Crystal & Symmetry & System & Theory & Remark & Result & measured \\
\hline
Ge3SnTe4 & R-3m & - & MACE-MPA-0 (machine-learned potential) & - & bulk elastic modulus 45 GPa & Ge3SnTe4 (alloy, R3m): bulk modulus 34 GPa (resonant ultrasound spectroscopy at room temperature) \\
MnZnSe$_2$ & P$\bar{4}$m2, No. 115 & - & hybrid DFT (HSE06) & - & magnetic moment 0.00 μB per atom & - \\
MgHgSi$_2$Sb$_4$ & I$\bar{4}$, No. 82 & - & PET-MAD-S 1.6 (machine-learned potential) & - & atomic volume 30.2 Å3/atom & - \\
SnPb$_4$Se$_2$Te$_3$ & R3m, No. 160 & - & HISS & - & atomic volume 31.7 Å3/atom & - \\
Zr$_2$TiAu & P4/mmm, No. 123 & - & EAM (force field) & - & bulk elastic modulus 117 GPa & - \\
Ag$_2$Sn$_3$ & P$\bar{3}$m1, No. 164 & - & HSEsol & without LO-TO splitting & maximum zone-center phonon frequency (no LO-TO splitting) 125 cm⁻¹ & - \\
BaPtAu$_4$ & Cmmm, No. 65 & under 4 GPa & HISS & - & atomic volume 20.8 Å3/atom & - \\
AgHg$_2$I$_5$ & P1, No. 1 & - & DFT-PBEsol & - & average electronic part of the relative permittivity 5.559; orientationally averaged refractive index in the long-wavelength limit 2.358 & - \\